DFT results

VZn3 [Pm-3m] / GGA-PBEsol / lattice constant a: 3.766 Å / density: 7.684 g/cm³ / mean distance to the nearest neighbour: 2.663 Å; vs experiment: a = 3.848 Å (diffraction)
TiAu2 [I4/mmm] / HSE / net moment: 0.24 μB/atom
Sr2CN2F2 [P-3m1], ε_[1-100] = -1%, uniaxial / WC / volume: 16.5 Å³/atom
Si5C2Ge3 [R3m], under 8 GPa pressure / HSE12s / density of states within about 0.2 eV of the Fermi level: 0.111 states/eV per atom